* K3Na2AuO2Te (No. 115): r²SCAN atomic volume 26.8 Å³/atom
* NbIrSi (No. 189): OFR2 atomic volume 14.7 Å³/atom; vs experiment: NbIrSi (Pnma): volume 14.76 Å³/atom (diffraction)
* Ga2AlP3 (Cm), at 1 GPa: r²SCAN atomic volume 20.1 Å³/atom
* SiO2 (No. 141): r²SCAN atomic volume 8.5 Å³/atom; vs experiment: SiO2 (P3221): volume 12.55 Å³/atom (diffraction)
* chalcopyrite ZnSnAs2 (I-42d): HSE06 atomic volume 25.5 Å³/atom; vs experiment: volume 25.04 Å³/atom (diffraction)
* FeSi2 (No. 64): r²SCAN atomic volume 12.2 Å³/atom; vs experiment: volume 12.54 Å³/atom (diffraction)
* C3H9ClSi (P21/m): SCAN+rVV10 atomic volume 10.4 Å³/atom; vs experiment: volume 11.72 Å³/atom (157 K, diffraction)
* SrSc2ZrO6 (No. 123): PBEsol atomic volume 12.5 Å³/atom
* Ca4PdO6 (No. 167): PBEsol atomic volume 12.5 Å³/atom
* HfRhPb (No. 62), -0.75% axial strain in the [100] direction: r²SCAN atomic volume 20.1 Å³/atom
* chalcopyrite CdSiAs2, under an applied pressure of 2 GPa: MACE-MPA-0 (machine-learned potential) atomic volume 24.1 Å³/atom
* Mn2Mg5Ga (No. 55): r²SCAN atomic volume 18.9 Å³/atom
* AlBN2 (No. 25): r2SCAN+rVV10 atomic volume 10.7 Å³/atom
* SiGeSb2Se6 (No. 148), 100% unlike-species pairs, R-3 ordering: MACE-MPA-0+D3(BJ) (machine-learned potential) atomic volume 26.3 Å³/atom
* B2 WMo (Pm-3m), -1% biaxial strain in the (001) plane: r²SCAN atomic volume 15.6 Å³/atom
* BaAg2GeSe3S (No. 8), biaxial ε∥ = -1.5%, (010) plane: PBEsol atomic volume 24.6 Å³/atom